Calculated properties

formula  symmetry  case  theory  remark  result  measured
HfSi₅N₈  I4̄  -  PET-OMat-S (machine-learned potential)  -  Hill shear modulus 62.54 GPa; Hill Young's modulus E_H 171.4 GPa; elastic stiffness c11 267.7 GPa; elastic stiffness c12 250.3 GPa; elastic stiffness c13 171.6 GPa; elastic stiffness c33 271.9 GPa  -
TiPtS₂Se₂  P2/m  at the lattice parameters of SnPtS₂Se₂  rev-vdW-DF2  -  Hill shear modulus 17.21 GPa; Hill Young's modulus E_H 40.93 GPa  -
AlInGa2O6  P-3m1  -  MACE-MPA-0 (machine-learned potential)  -  Hill shear modulus 70.99 GPa; Hill Young's modulus E_H 187.7 GPa; elastic stiffness c11 268.4 GPa; elastic stiffness c12 174.9 GPa; elastic stiffness c13 106.2 GPa; elastic stiffness c33 273.3 GPa  -
TiMo3N4  P-6m2  -  PET-MAD-S 1.6 (machine-learned potential)  -  Hill shear modulus 173.0 GPa; Hill Young's modulus E_H 424.4 GPa; elastic stiffness c11 453.9 GPa; elastic stiffness c12 159.9 GPa; elastic stiffness c13 139.9 GPa; elastic stiffness c33 545.0 GPa  -
strontium titanate  Pm3̄m  at the lattice parameters of SrZrO₃  LDA  -  Hill shear modulus 74.95 GPa; Hill Young's modulus E_H 172.3 GPa; elastic stiffness c11 156.1 GPa; elastic stiffness c12 44.71 GPa; elastic stiffness c44 91.44 GPa  SrTiO3 (perovskite, Pm-3m): shear modulus = 117 GPa (isotropic aggregate)
La₂Mn₂O₇  Fd3̄m  -  SevenNet-l3i5 (machine-learned potential)  -  Hill shear modulus 71.01 GPa; Hill Young's modulus E_H 186.8 GPa; elastic stiffness c11 251.4 GPa; elastic stiffness c12 127.5 GPa; elastic stiffness c44 77.79 GPa; VRH Poisson's ratio 0.316  -
Mg4Zn3O7  R-3m  R-3m order with 43% unlike pairs  MACE-MPA-0 (machine-learned potential)  -  Hill shear modulus 79.77 GPa; Hill Young's modulus E_H 205.2 GPa; energy per atom referenced to the R3m atomic arrangement -1.572 meV per atom; VRH Poisson's ratio 0.286; polycrystalline longitudinal elastic wave velocity v_l 7.390 km s⁻¹; speed of sound (shear waves, polycrystal) 4.047 km s⁻¹  -
BaPbHf₂O₆  Pmm2  -  MACE-MPA-0 (machine-learned potential)  -  Hill shear modulus 79.05 GPa; Hill Young's modulus E_H 202.3 GPa; VRH Poisson's ratio 0.279; polycrystalline longitudinal elastic wave velocity v_l 5.365 km s⁻¹; speed of sound (shear waves, polycrystal) 2.968 km s⁻¹; θ_D from elastic constants 401.4 K  -
Al₃As₂P  P3m1  -  r²SCAN  -  Hill shear modulus 47.41 GPa; Hill Young's modulus E_H 119.0 GPa; elastic stiffness c11 153.2 GPa; elastic stiffness c12 49.77 GPa; elastic stiffness c13 39.93 GPa  -
dhcp Al  P63/mmc  started as P63/mmc  EAM (force field)  -  Hill shear modulus 26.01 GPa; Hill Young's modulus E_H 69.66 GPa; elastic stiffness c11 130.0 GPa; elastic stiffness c12 61.44 GPa; elastic stiffness c13 48.66 GPa; elastic stiffness c33 88.26 GPa  Al (Fm-3m): shear modulus = 26 GPa (bulk), Young's modulus = 70 GPa (bulk)
Rb2InGaSe4  I-42m  -  PET-OMat-S (machine-learned potential)  -  Hill shear modulus 9.90 GPa; Hill Young's modulus E_H 25.28 GPa; elastic stiffness c11 31.41 GPa; elastic stiffness c12 10.38 GPa; elastic stiffness c13 6.26 GPa; elastic stiffness c33 68.43 GPa  -
Ga₄Sb₃P  P4̄3m  at the lattice parameters of Ga₄As₃P  SevenNet-0 (machine-learned potential)  -  Hill shear modulus 10.53 GPa; Hill Young's modulus E_H 30.62 GPa; elastic stiffness c11 123.0 GPa; elastic stiffness c12 105.4 GPa; elastic stiffness c44 11.84 GPa; VRH Poisson's ratio 0.454  -
Mn₂NiAu  P4/mmm  -  PET-OMat-S (machine-learned potential)  -  Hill shear modulus 47.50 GPa; Hill Young's modulus E_H 128.9 GPa; elastic stiffness c11 182.4 GPa; elastic stiffness c12 118.2 GPa; elastic stiffness c13 141.7 GPa; elastic stiffness c33 196.9 GPa  -
Ti₂PtAu  P4/mmm  -  PET-OMat-S (machine-learned potential)  -  Hill shear modulus 64.01 GPa; Hill Young's modulus E_H 168.7 GPa; elastic stiffness c11 216.7 GPa; elastic stiffness c12 109.0 GPa; elastic stiffness c13 123.7 GPa; elastic stiffness c33 246.8 GPa  -
tin monoxide  Pmn2₁  -  PBE+D3(BJ)  -  Hill shear modulus 12.95 GPa; Hill Young's modulus E_H 31.92 GPa; energy relative to the P4/nmm phase 84.55 meV per atom  -
HfZrO4  I-4m2  -  PET-OMat-S (machine-learned potential)  -  Hill shear modulus 51.04 GPa; Hill Young's modulus E_H 139.8 GPa; elastic stiffness c11 337.8 GPa; elastic stiffness c12 99.83 GPa; elastic stiffness c13 132.3 GPa; elastic stiffness c33 225.8 GPa  -
magnesium germanium nitride  R3m  -  PW91  -  Hill shear modulus 64.62 GPa; Hill Young's modulus E_H 164.6 GPa; elastic stiffness c11 223.9 GPa; elastic stiffness c12 85.22 GPa; elastic stiffness c13 48.57 GPa; elastic stiffness c33 276.9 GPa  -
TiWO₅  Pmn2₁  -  PET-OMat-S (machine-learned potential)  -  Hill shear modulus 60.09 GPa; Hill Young's modulus E_H 160.0 GPa; maximum zone-centre phonon frequency ω_max of the modelled cell 945.4 cm-1; VRH Poisson's ratio 0.331; polycrystalline longitudinal elastic wave velocity v_l 6.609 km s⁻¹; speed of sound (shear waves, polycrystal) 3.321 km s⁻¹  -
diamond-cubic germanium  Fd3̄m  8 GPa  GGA-PBEsol  -  Hill shear modulus 52.91 GPa; Hill Young's modulus E_H 135.9 GPa; elastic stiffness c11 154.3 GPa; elastic stiffness c12 80.58 GPa; elastic stiffness c44 67.43 GPa  Ge (Fd-3m): shear modulus = 54.5 GPa (isotropic aggregate from single-crystal data), Young's modulus = 131.6 GPa (isotropic aggregate from single-crystal elastic constants), C44 = 67.1 GPa (at room temperature, by ultrasonic waves, on a single crystal); Ge (Fd-3m) at ambient pressure: C11 = 128.53 GPa (single crystal, 293 K, high purity); Ge (diamond, Fd-3m) at ambient pressure: C12 = 47.9 GPa (single crystal)
Li₂PtCd  F4̄3m  -  PET-OMAD-S (machine-learned potential)  -  Hill shear modulus 12.40 GPa; Hill Young's modulus E_H 35.22 GPa; elastic stiffness c11 75.64 GPa; elastic stiffness c12 73.12 GPa; elastic stiffness c44 35.48 GPa; VRH Poisson's ratio 0.421  -
ScGa₂AlO₆  R3  -  SevenNet-l3i5 (machine-learned potential)  -  Hill shear modulus 84.77 GPa; Hill Young's modulus E_H 221.6 GPa; elastic stiffness c11 341.6 GPa; elastic stiffness c12 159.8 GPa; elastic stiffness c13 109.8 GPa; elastic stiffness c33 293.0 GPa  -
L12 ScPd₃  -  -  PET-OMat-S (machine-learned potential)  -  Hill shear modulus 51.61 GPa; Hill Young's modulus E_H 138.0 GPa; elastic stiffness c11 177.7 GPa; elastic stiffness c12 122.8 GPa; elastic stiffness c44 78.69 GPa; VRH Poisson's ratio 0.337  -
InAlSb₂  P4̄m2  at the lattice parameters of GaAlSb₂  PET-OMat-S (machine-learned potential)  -  Hill shear modulus 20.00 GPa; Hill Young's modulus E_H 54.53 GPa; elastic stiffness c11 99.58 GPa; elastic stiffness c12 42.47 GPa; elastic stiffness c13 58.08 GPa; elastic stiffness c33 81.22 GPa  -
ScInAlN₃  P3m1  -  LDA  -  Hill shear modulus 134.8 GPa; Hill Young's modulus E_H 337.5 GPa; elastic stiffness c11 428.3 GPa; elastic stiffness c12 142.6 GPa; elastic stiffness c13 109.8 GPa  -
Y₂Sc₃AlN₆  C2/m  -  PET-OMAD-S+D3(BJ) (machine-learned potential)  -  Hill shear modulus 134.9 GPa; Hill Young's modulus E_H 329.5 GPa  -
TiRu₂IrO₈  P2/m  -  SevenNet-0 (machine-learned potential)  -  Hill shear modulus 66.03 GPa; Hill Young's modulus E_H 180.9 GPa  -
HfZrSnSe₆  P3m1  -  SevenNet-0 (machine-learned potential)  -  Hill shear modulus 15.53 GPa; Hill Young's modulus E_H 42.91 GPa; elastic stiffness c11 82.45 GPa; elastic stiffness c12 52.96 GPa; elastic stiffness c13 50.86 GPa; elastic stiffness c33 72.41 GPa  -
LiCuSb  P63mc  -  PET-OMAD-S (machine-learned potential)  -  Hill shear modulus 24.17 GPa; Hill Young's modulus E_H 64.67 GPa; elastic stiffness c11 114.6 GPa; elastic stiffness c12 53.70 GPa; elastic stiffness c13 45.51 GPa; elastic stiffness c33 86.52 GPa  -
cubic perovskite potassium manganese fluoride  Pm3̄m  -  GGA-PBE  not the ground state  Hill shear modulus 26.47 GPa; Hill Young's modulus E_H 69.63 GPa; elastic stiffness c11 107.3 GPa; elastic stiffness c12 40.51 GPa; elastic stiffness c44 22.66 GPa; largest on-site spin moment 4.200 μ_B  shear modulus = 30.96 GPa (perovskite, single crystal, 298 K, Hill average of single-crystal constants, ultrasonic pulse), C11 = 114.6 GPa (perovskite, single crystal, 298 K, Brillouin light scattering), C12 = 40.5 GPa (perovskite, single crystal, 298 K, Brillouin light scattering), C44 = 25.6 GPa (perovskite, single crystal, 298 K, Brillouin light scattering), ordered moment = 5 μB (perovskite, for Mn)
Zn₆Te₅Se  P31m  -  Stillinger-Weber (force field)  -  Hill shear modulus 23.54 GPa; Hill Young's modulus E_H 62.42 GPa; elastic stiffness c11 94.71 GPa; elastic stiffness c12 46.19 GPa; elastic stiffness c13 40.44 GPa; elastic stiffness c33 94.12 GPa  -
CdZnSn₂O₆  R3  -  SevenNet-l3i5 (machine-learned potential)  -  Hill shear modulus 37.04 GPa; Hill Young's modulus E_H 101.5 GPa; elastic stiffness c11 244.2 GPa; elastic stiffness c12 126.4 GPa; elastic stiffness c13 77.05 GPa; elastic stiffness c33 163.1 GPa  -
La₂GeBr₂  R3̄m  -  LDA  -  Hill shear modulus 15.92 GPa; Hill Young's modulus E_H 40.45 GPa; elastic stiffness c11 74.25 GPa; elastic stiffness c12 21.84 GPa; elastic stiffness c13 15.65 GPa  -